Calculated properties

GGA-PBE run on rutile TiO2, -1% [001] uniaxial strain finished: volume = 10.6 Å³/atom [measured: unstrained TiO2 (P42/mnm): volume = 10.41 Å³/atom (diffraction)]
LDA run on TiAlO3 (titanium aluminum oxide) (space group R3c) finished: volume = 9.2 Å³/atom
PBEsol+D3(BJ) run on PbGe7 (lead germanide) (space group Pmm2) finished: volume = 24.5 Å³/atom
SevenNet-l3i5+D3(BJ) (machine-learned potential) run on CsRbI2 (cesium rubidium iodide) (space group P4/mmm) finished: volume = 44.9 Å³/atom
GGA-PBEsol run on intermetallic BaLu2Ta (space group P-6m2) finished: volume = 27.7 Å³/atom
PET-MAD-S 1.6 (machine-learned potential) run on CuGaAsF (space group I212121) finished: volume = 20.2 Å³/atom
r²SCAN run on LaGdV2O6 (lanthanum gadolinium vanadium oxide) (space group P4/mmm) (remark: not the ground state) finished: volume = 11.6 Å³/atom
GGA-PBEsol run on intermetallic Ir4Cd (space group R-3m), ε_biax = +0.75% in the (0001) plane finished: volume = 15.0 Å³/atom